Calculated properties

[PBE+D3(BJ)] PtS₂Se₂Sn in Pm, monoclinic, -2.4% [010] uniaxial strain: volume = 21 Å³ per atom
[DFT (LDA)] strontium hafnate in R3m, rhombohedral, at 20 GPa: computed smallest direct gap = 3.755 eV [expt.: SrHfO3 (Pnma): band gap 6.1 eV (film, spectroscopic ellipsometry)]
[revPBE+D3(BJ)] 1T-tin diselenide, +3% strain along the [1-100] axis, no transverse cell relaxation (remark: without LO-TO splitting): top optical phonon = 234 cm⁻¹
[DFT-PBEsol] Ag3NbSe4 in Imm2: volume = 25 Å³ per atom